At the DFT-PBEsol level, Zn2InAl3O8 [R-3m] (+1.2% shear strain between [1-100] and [0001]) shows an electron band mass of 0.30 m0.
According to PET-OMat-S+D3(BJ) (machine-learned potential), WMoS3Te [P3m1] (-3% biaxial strain in the (0001) plane) has a strain energy per atom of 24.96 meV atom⁻¹ and a half-trace of the in-plane stress tensor (compression negative) of -7.185 GPa.
At the vdW-DF-cx level, KSrCO3F [P-6m2] shows an electron band mass of 0.62 m0.
According to WC, CoNiCuAl3 [Pm] (-2.25% biaxial strain in the (010) plane) has a density of states within about 0.4 eV of the Fermi energy of 0.412 states/eV per atom, a spin polarization near EF of -6.95 % and a highest spin moment of any atom of 0.468 Bohr magnetons.
At the DFT (LDA) level, Au3Cu3Sn2 [Amm2] shows a volume of 16.1 Å^3/atom.
At the Stillinger-Weber (force field) level, cubic zinc sulfide (+1.5% uniaxial strain along [111], other dimensions held) shows a strain energy per atom of 1.408 meV atom⁻¹ and a stress along the uniaxial loading direction (positive for tension) of 1.527 GPa.
At the AM05 level, NbMoCN [P3m1] shows a volume of 10.5 Å^3/atom.
According to DFT-PBE, SnSi3 [Pmma] (+1.5% uniaxial strain along [010]) has a unit cell dimension a of 3.977 Å, a lattice parameter b of 4.144 Å, a c of 11.59 Å, a D_calc of 3.527 g/cm^3, a nearest-neighbor distance averaged over all atoms of 2.441 Å and a min. Si–1NN distance of 2.392 Å.
Measurements on KNbO3 (P4mm) find a volume of 12.98 Å³/atom (diffraction). At the DFT-PBEsol level, potassium niobate (KNbO3) [C2/m] shows a volume of 15.6 Å^3/atom.
At the DFT-r2SCAN level, WMo3 [P2/m] (-1.2% uniaxial strain along [001]) shows a longest W bond length in the first coordination shell of 2.746 Å and an average lateral strain of 0.351 %.
At the RPBE level, BST50 (BaSrTi2O6) [Amm2] shows an electron band mass of 0.90 m0.
According to PET-OMat-S (machine-learned potential), Ni [P63/mmc] (remark: without LO-TO splitting) has an ω_max(Γ) of 298 cm⁻¹.
At the DFT-PBEsol level, InGa2N3 [I-4m2] shows a G_VRH of 82.50 GPa, a Hill Young's modulus EH of 212.5 GPa, an elastic constant C11 of 304.4 GPa, an elastic constant C12 of 59.09 GPa and an elastic constant C13 of 135.4 GPa.
At the DFT-PBE level, TiNbN2 [P4/mmm] shows a volume of 10.2 Å^3/atom.
According to DFT-PBE, ScInO3 [R3c] has a formation energy of -2.48 eV atom⁻¹.
According to DFT-PBEsol, Pb2SnTiO6 [I4mm] has a directionally averaged hole effective mass (harmonic mean) of 0.613 m0.
According to DFT-PBE, Rb2CdHfS4 [P-6m2] has a D_calc of 3.804 g/cm^3, a nearest-neighbor distance averaged over all atoms of 2.648 Å, a unit cell dimension a of 4.508 Å, a c of 14.64 Å and an avg. 1NN shell distance (S site) of 2.553 Å.
At the SevenNet-l3i5 (machine-learned potential) level, CaCdGeP2 [P6_3mc] (+2% uniaxial strain along [11-20]) shows a strain energy per atom of 1.287 meV atom⁻¹ and a stress along the uniaxial loading direction (positive for tension) of 0.883 GPa.
At the DFT-PBEsol level, Ti2MoRu3 [P4/mmm] shows a formation energy of -0.42 eV atom⁻¹.
At the SCAN level, rock-salt CaSe [Fm-3m] (+0.75% uniaxial strain along [110]) (remark: doubtful) shows an electron band mass of 0.40 m0.
At the DFT-PBEsol level, La3NaAu2O6 [C2/m] shows a computed energy band gap of 2.71 eV.
At the PBE+rVV10L level, WMoN2 [P-3m1] (+2.4% biaxial strain in the (0001) plane) shows a volume of 10.4 Å^3/atom.
According to DFT-PBEsol, Y2Cr2O3S3 [P-4m2] has a density of states within about 0.2 eV of the Fermi energy of 0.357 states/eV per atom, a spin polarization near EF of 92.26 % and a highest spin moment of any atom of 2.619 Bohr magnetons.
According to DFT-PBE, HfSnO4 [Cmmm] has a volume of 12.7 Å^3/atom.
Experiment gives NiPS3 (C2/m) an ordered moment of 1.05 μB (monoclinic layered honeycomb, for Ni, quoted from earlier experiment). At the MS2 level, nickel phosphorus trisulfide (NiPS3) [C2/m] shows a highest spin moment of any atom of 1.421 Bohr magnetons.
At the MACE-MPA-0 (machine-learned potential) level, NbWAl10 [P312] shows a formation energy of -0.21 eV atom⁻¹.
At the DFT-PBE level, Li5Bi [R32] shows a unit cell dimension a of 5.247 Å, a c of 14.96 Å, a D_calc of 3.404 g/cm^3 and a nearest-neighbor distance averaged over all atoms of 2.953 Å.
According to DFT-PBEsol, LiScS2 [R-3m] (-1% biaxial strain in the (0001) plane) has a static dielectric constant ε0 of 19.0.
As measured, PbZrO3 (Amm2) has a = 4.134, b = 5.89, c = 5.897 Å (diffraction, on the paper's own axes). As measured, PbZrO3 (Pbam) has a density of 8.3 g/cm³. At the DFT-r2SCAN level, lead zirconate (PbZrO3) [Amm2] shows a unit cell dimension a of 4.138 Å, a lattice parameter b of 5.896 Å, a c of 6.022 Å, a D_calc of 7.832 g/cm^3, a nearest-neighbor distance averaged over all atoms of 2.101 Å and a min. Zr–1NN distance of 2.020 Å.
At the DFT (LDA) level, MgCdZn2O4 [Pm] (+2% uniaxial strain along [001]) shows a directionally averaged hole effective mass (harmonic mean) of 0.530 m0, a strain energy per atom of 1.558 meV atom⁻¹ and a stress along the uniaxial loading direction (positive for tension) of 2.099 GPa.
According to DFT-PBEsol, Ba3HfTi2O9 [Amm2] (-2.4% uniaxial strain along [001]) has an electron band mass of 1.51 m0.
At the DFT-r2SCAN level, Hf2NbTi5Si8 [Pmm2] (+2.4% biaxial strain in the (010) plane) shows a density of states within about 0.4 eV of the Fermi energy of 0.515 states/eV per atom, a strain energy per atom of 8.925 meV atom⁻¹ and a half-trace of the in-plane stress tensor (compression negative) of 3.834 GPa.